Benchmark for MgZn2-type ThMn2

Lattice constant c: calculated: r2SCAN meta-GGA 9.19 Å | measured: 8.931 Å (MgZn2 type (C14)); 8.896 Å (C14); 8.95 Å (X-ray precession and powder diffraction)
Lattice constant a: calculated: r2SCAN meta-GGA 5.534 Å | measured: 5.48 Å (C14); 5.485 Å (C14)